Within HSE06, LaNiBi [P63/mmc] is found to have a calculated bandgap energy of 0.00 eV.
Within LDA, Pt [I4/mmm] is found to have an ab-plane ρ × λ of 4.106 10⁻¹⁶ Ω m² and a product of resistivity and electron mean free path along the c direction of 3.438 10⁻¹⁶ Ω m².
Ag5F4Br [I4/m] was studied in r²SCAN+D3(BJ), where its ΔHf equals -1.02 eV atom⁻¹.
α-Ta was studied in r²SCAN, where its mean atomic volume equals 18.1 Å³ per atom. In the lab, it shows a volume of 18.01 Å³/atom (diffraction).
Hf₃LiAl₂ [P4/mmm] was studied in HSE06, where its lowest q = 0 optical phonon frequency ν_opt (minus sign if imaginary) equals 48.75 1/cm.
Li₂SrSnSe₄ [I-42m] was studied in r²SCAN, where its mean electronic dielectric constant ε∞ equals 5.395, its static refractive index n(0) averaged over directions equals 2.323 and its birefringence n∥ − n⊥ relative to the optic axis equals -0.051.
HfFeIrZn [F-43m] was studied in r²SCAN+rVV10 (remark: doubtful: the run may have ended in a false, metastable or unconverged electronic or spin state), where its net magnetization equals 0.47 μB per atom.
Within r²SCAN, Cs₂AsNO₆ [Pmm2] (remark: doubtful: two programs disagree under PBEsol) is found to have an As–neighbour distance averaged over the 3 closest atoms of 1.634 Å.
Cd₃ZnS₂Te₂ [P3m1] (at a pressure of 1.5 GPa) was studied in Stillinger-Weber (force field), where its lowest q = 0 optical phonon frequency ν_opt (minus sign if imaginary) equals 44.33 1/cm.
Within r²SCAN, In4GaAsSb4 [R3m] (at 6 GPa) is found to have a mean atomic volume of 29.5 Å³ per atom.
In₅GaAsPSb₄ [Cm] (uniaxial strain ∥ [100]: +1%, transverse dimensions constant) was studied in PBEsol, where its calculated bandgap energy equals 0.00 eV.
Within HSE06, VWGe4 [C2/m] is found to have a density of states within about 0.4 eV of the Fermi energy of 0.286 states/eV per atom.
SiGe₄C [P3m1] (at a pressure of 1.5 GPa) was studied in LDA, where its lowest q = 0 optical phonon frequency ν_opt (minus sign if imaginary) equals 66.65 1/cm.
Within r²SCAN, CuAgGa₂S₂Se₂ [P1] (remark: without LO-TO splitting) is found to have a highest optical phonon frequency at Γ of 342 1/cm.
Within HSE06, Mg2CdBN3 [P63/mmc] (on the lattice of Mg2ZnBN3) is found to have a calculated bandgap energy of 0.50 eV.
Within PBEsol, ZrSn₂SiO₈ [Cmm2] is found to have an ε(0) of 16.1.
Within revTPSS, B₃PAsSb [P3m1] ((0001) in-plane biaxial strain of -1.5%) is found to have a calculated bandgap energy of 0.23 eV.
Within PBEsol, Ta₂NbWRu₂ [Cmmm] is found to have a mean atomic volume of 15.8 Å³ per atom.
Within HSE06, Ta₃Li₂ [I4/mmm] is found to have a mean atomic volume of 17.4 Å³ per atom.
Within rMS-RPBEl, Ti₄RhCu₃ [P4mm] is found to have a mean atomic volume of 14.5 Å³ per atom.
BaCo2Ge2 [I4/mmm] was studied in WC, where its calculated bandgap energy equals 0.00 eV.
Within mBEEF, Ga₅N₂As₃ [Imm2] is found to have a ΔHf of -0.27 eV atom⁻¹.
Within r²SCAN, YIn₃Sc₄Te₄ [I4mm] is found to have a mean atomic volume of 28.0 Å³ per atom.
Within PBEsol, ScKTe₂ [R3m] is found to have a mean atomic volume of 34.6 Å³ per atom.